{"formula": "V3W2Cr", "sg": "Cmmm", "xc": "r2SCAN + spin-orbit coupling", "magnetocrystalline anisotropy constant [MJ/m³]": 0.12, "E_MCA [meV per magnetic atom]": 0.031}
{"formula": "In2C3N6", "sg": "No. 167", "case": "calculated at 600 K", "xc": "DFT-r2SCAN", "upper cut-off frequency enclosing 50% of the integrated spectral thermal conductivity κ(ω) [cm^-1]": 53, "upper cut-off frequency enclosing 90% of the integrated spectral thermal conductivity κ(ω) [cm^-1]": 236}
{"formula": "film of InGaP2(001) [zincblende (100)] on gallium phosphide (100), fit 2", "xc": "DFT-HSE06", "remark": "not checked against measurements", "valence band offset Ev(InGaP2) − Ev(GaP) [eV]": 0.12}
{"formula": "In2Cu2Se3S", "sg": "No. 5", "xc": "GW (G₀W₀@HSE06)", "theoretical direct band gap [eV]": 1.14, "theoretical band gap with SOC [eV]": 1.13, "theoretical direct band gap with SOC [eV]": 1.13, "measured": "CuInS0.5Se1.5 (alloy, I-42d): band gap = 1.0 eV (film, spray pyrolysis); CuInSe1.5S0.5 (alloy, I-42d): band gap = 1.1 eV (film, 295 K, optical transmission)"}
{"formula": "bismuth(01-12)–1L-BiOI interface", "xc": "r2SCAN+rVV10", "vertical distance between the monolayer and the surface [Å]": 3.599}
{"formula": "cubic magnesium dioxide", "case": "substitutional F impurity at the O site (F_O), host decomposition products as atomic reservoirs", "xc": "r2SCAN with HSE06 band edges", "remark": "further charges may be stable", "formation energy (charge 0, Fermi level at VBM) [eV]": 1.16}
{"formula": "lutetium digermanate (Lu2Ge2O7)", "sg": "No. 2", "case": "substitutional N impurity at the O site (N_O), Wyckoff 2i, x = 0.04, y = 0.9, z = 0.64, growth conditions giving the defect its lowest formation energy", "xc": "r2SCAN with HSE06 band edges", "formation energy (charge +2, Fermi level at VBM) [eV]": -0.45}
{"formula": "Sr3Sm2PuN6", "sg": "C2/m", "xc": "DFT-r2SCAN", "magnitude of the Pu spin magnetic moment with spin-orbit coupling, excluding 4f moments [μB]": 2.18, "net spin magnetisation M_spin of the non-4f electrons with SOC [μB per formula unit]": 1.92}
{"formula": "interface of In0.4375Al0.3125Ga0.25P with aluminum arsenide grown on GaAs(001)", "xc": "HSE06 + spin-orbit coupling", "conduction band offset Ec(AlAs) − Ec(In0.4375Al0.3125Ga0.25P) [eV]": -0.148}
{"formula": "C16H12CoN2O6", "sg": "P21/c", "xc": "r2SCAN+rVV10 shifted to the HSE06 gap", "direct absorption onset at α = 10 μm⁻¹ [eV]": 5.43}
{"formula": "Bi2Se2S", "sg": "No. 160", "case": "Se on the Bi site (Se_Bi), on the 3a site, fractional coordinates 0, 0, 0", "xc": "DFT-HSE06", "remark": "further charges may be stable", "(-/+) transition level above the valence band [eV]": 0.57, "(-/+) transition level below the conduction band [eV]": 0.54}
{"formula": "ScBiSr2O6", "sg": "No. 14", "case": "missing Bi atom (v_Bi)", "xc": "r2SCAN with HSE06 band edges", "(2+/3+) triple donor level above the valence band [eV]": 1.53, "(2+/3+) triple donor level below the conduction band [eV]": 2.17}
{"formula": "IrRu2V", "sg": "No. 40", "case": "193Ir Mössbauer spectrum", "xc": "DFT-r2SCAN", "Ir quadrupole splitting [mm/s]": -0.39, "electric field gradient Vzz at Ir [×10²¹ V/m²]": -2.27, "Ir quadrupolar asymmetry parameter ηQ": 0.80}
{"formula": "HgBaGeS4", "sg": "No. 40", "xc": "r2SCAN+rVV10", "electric field gradient Vzz at Hg [×10²¹ V/m²]": -28.9, "Hg quadrupolar asymmetry parameter ηQ": 0.49}
{"formula": "Ag2MnBr5", "sg": "Cm", "xc": "DFT-r2SCAN", "asymptotic Curie temperature [K]": 55}
{"formula": "TcCa3O6", "sg": "No. 148", "xc": "r2SCAN shifted to the HSE06 gap", "direct contribution to the absorption coefficient at 589 nm [per μm]": 12}
{"formula": "Nb2Se3(10-1) grown on palladium silicide (10-10)", "xc": "r2SCAN+rVV10", "work of separation [J m-2]": 0.96, "shortest nearest-neighbour distance across the interface [Å]": 2.48, "Φ(Nb2Se3) − Φ(Pd2Si) [eV]": 0.16}
{"formula": "SnRu3Ta2", "sg": "No. 47", "xc": "DFT-r2SCAN", "ħω_p [eV]": 4.73, "rms band velocity at the Fermi level [×10⁵ m/s]": 4.58, "interconnect figure of merit ρλ [×10⁻¹⁶ Ω m²]": 10.9, "lowest free-carrier plasma energy [eV]": 1.88, "maximum plasma energy ħω_p [eV]": 5.90, "ρλ along the most favorable axis [×10⁻¹⁶ Ω m²]": 6.91}
{"formula": "NbCu2AgSe4", "sg": "No. 111", "case": "substitutional Mg impurity at the Cu site (Mg_Cu)", "xc": "DD-RSH-CAM", "remark": "further charges may be stable", "(-/0) acceptor level above the valence band [eV]": 2.09, "(-/0) acceptor level below the conduction band [eV]": 0.38}
{"formula": "MnV3", "sg": "No. 166", "xc": "r2SCAN + spin-orbit coupling", "mL(Mn) with spins along the c direction [μB]": 0.009, "mL(Mn) with spins along the a direction [μB]": 0.007}
{"formula": "ordered RbSe0.5S1.5", "sg": "No. 15", "xc": "r2SCAN+rVV10 shifted to the HSE06 gap", "direct contribution to the absorption coefficient at 589 nm [per μm]": 29}
{"formula": "Hg2SiF5", "sg": "Cm", "xc": "r2SCAN+rVV10", "luminous transmittance T_lum for a 10 nm thin film [%]": 85}
{"formula": "Sr2SnO2Se2", "sg": "C2/m", "case": "holes", "xc": "HSE06 + spin-orbit coupling", "Seebeck coefficient (1e+18 cm⁻³ doping, 300 K) [μV K⁻¹]": 628, "Seebeck coefficient (1e+19 cm⁻³ doping, 300 K) [μV K⁻¹]": 430, "Seebeck coefficient (1e+20 cm⁻³ doping, 300 K) [μV K⁻¹]": 236, "Seebeck coefficient (1e+21 cm⁻³ doping, 300 K) [μV K⁻¹]": 75}
{"formula": "Ru3MnSc4", "sg": "No. 139", "xc": "r2SCAN + spin-orbit coupling", "Sc orbital magnetic moment (spin quantization axis along [0 1 −0.89]) [μB]": -0.002, "Mn orbital magnetic moment (spin quantization axis along [0 1 −0.89]) [μB]": 0.014, "mL(Mn) with spins along the a direction [μB]": 0.016}